monoclinic GaTe (space group C2/m), sheet, 1 layer
functional: PBE+D4
remark: doubtful: it includes the strain energy of another functional's geometry
cleaving energy: 0.49 J m-2

4H-Ge
functional: HSEsol
calculated widest DOS gap near the Fermi level EF: 0.589 eV
calculated energy gap between occupied and unoccupied states: 0.589 eV

WGeSi (space group I4mm), (100) surface, 4.9 Å film
functional: DFT-LDA
remark: doubtful: it includes the strain energy of another functional's geometry
surface formation energy: 2.45 J m-2

chalcopyrite CuBS₂, boron-site silicon, 1 in 8
functional: DFT (PBEsol)
energy of substitution: 1.66 eV

NaCrSSe (space group R3m), neutral S vacancy, 28-atom cell
functional: DFT (PBE)
net μ_spin per cell: 23 μ_B
maximum spin magnetic moment on a single atom: 3.077 μ_B

rhombohedral platinum nickel sulfide PtNiS₂ (space group R3m)
functional: SevenNet-l3i5 (machine-learned potential)
remark: doubtful: it includes the strain energy of another functional's geometry
heat of formation: -0.14 eV per atom

Y2ScAlGa4N8 (space group C2/m)
functional: DFT (PBEsol)
heat of formation: -0.88 eV per atom

Sb₃GaSe₄Te₂, selenium-site bromine (site 1 of 4) in a sheet, 1 in 8
functional: DFT (PBE)
remark: doubtful: the k-mesh, or the interpolation on it, may be too coarse
a-axis length: 4.172 Å
cell parameter along the b axis: 6.759 Å
thickness between the outermost atoms: 8.306 Å
areal strain based on area per atom: 1.851 %

monoclinic Ge₃Sb₂Se₆ (space group Cm), antimony-site tin (site 1 of 2), 1 in 6
functional: r²SCAN+rVV10
energy of substitution: -0.80 eV

Na3AsS4 (space group P-421c)
functional: DFT (PBEsol)
orientationally averaged electronic relative permittivity εr,∞: 4.761
n_avg (long-wavelength limit, mean over directions): 2.182

chromium phosphide CrP, (001) thin film, about 9 Å thick, with As for the outermost P
functional: DFT (PBEsol)
calculated VBM–CBM gap: 0.00 eV

tetragonal lanthanum ruthenium silicide LaRu₂Si₂(1 0 0) (space group I4/mmm), 8.4 Å film
functional: DFT (PBE)
vacuum work function: 4.25 eV

hexagonal lanthanum yttrium chloride LaYCl₆ (space group P6̄)
functional: PET-OMat-S+D3(BJ) (machine-learned potential)
B0: 38 GPa

Ta2PdS6 (space group C2/m)
functional: rev-vdW-DF2
a-axis length: 11.84 Å
cell parameter along the b axis: 3.265 Å
lattice constant c: 9.971 Å
expt.: a = 11.787, b = 3.272, c = 9.971 Å (diffraction, on the paper's own axes)

antifluorite Be₂B(1 1 1) (space group Fm3̄m), 13.2 Å film
functional: DFT (PBEsol)
surface formation energy: 2.11 J m-2

TiAl2 (space group Cmmm), (010) surface, 6.0 Å film
functional: DFT (PBEsol)
density of states within about 0.2 eV of the Fermi energy: 0.433 states/eV per atom